formula	space group	system	functional	remark	result	experiment
SnS with dopant densities of 10^19.42 cm⁻³ for Na and 10^20.7 cm⁻³ for Ge after growth at 200 °C with anion share 1	-	-	our DFT code (r2SCAN)	in holes, at the solubility limit	log10 of the doping limit per cm³ 19.25	-
alpha-cristobalite SiO2	-	-	r2SCAN+rVV10	-	volume 13.5 Å³/atom	volume = 14.27 Å³/atom (diffraction)
+1%-strained Ga4As3Sb	-	-	VASP (mBJ)	-	radiative coefficient B 0.435 10⁻¹⁰ cm³/s; log10 of the direct electron Auger coefficient Cn -30.12 cm⁶/s; height of the lowest X or L valley 0.338 eV	-
CdI2-type GeI2	P-3m1	-	HSE06+D3	-	theoretical band gap 2.50 eV	band gap = 2.59 eV (optical measurement)
CuPd (B2) (Pd richness: 1)	-	-	PBE surface energies in the Wulff construction	-	share of {100} facets 8.92 %; share of the leading facets 66.4 %	-
NiAsP	Pmn21	(1 1 0) surface	PET-MAD	-	adsorption energy of whole CH4 by a learned potential, which relaxed the structures -0.15 eV	-
niobium-doped MoS2 containing 10 mol% WS2, with a dopant concentration of 10^18.5 cm⁻³, after growth in 10^−2 bar of hydrogen at 800 °C and anion share 1 followed by annealing at 500 °C	-	-	our DFT code (r2SCAN)	hydrogen from H2 or its compound with the anion, whichever gives it the lower chemical potential; an upper limit	log10 of the compensating charge per cm³ 12	-
PrRh2P2	P4/nmm	-	r²SCAN	-	density 8.15 g/cm³; energy above competing phases 5 meV/atom; states at Fermi level 0.47 per eV per atom	-
LuFeCoGe2	I-4m2	-	r²SCAN	-	volume 15.9 Å³/atom	-
PbGe3O6	P-3	-	HSE06+D3	-	volume 14.0 Å³/atom	-
Zr2Si2TeS	P4mm	-	r2SCAN+rVV10	-	energy of formation -1.12 eV/atom	-
MgNiCu	Imma	-	r²SCAN	-	energy of formation -0.13 eV/atom	-
Ba2Ru2HgAs2	I4/mmm	-	r²SCAN	-	net moment 0.00 μB/atom	-
Rh2BeSi	P21	-	r²SCAN	-	volume 12.0 Å³/atom	-
Be3Te2I2	P-4m2	-	r2SCAN+rVV10	-	volume 26.4 Å³/atom	-
BaSrTi2O6	R3m	-	r²SCAN	-	hole self-trapping energy 0.19 eV; depth of the self-trapped hole's level 0.90 eV	-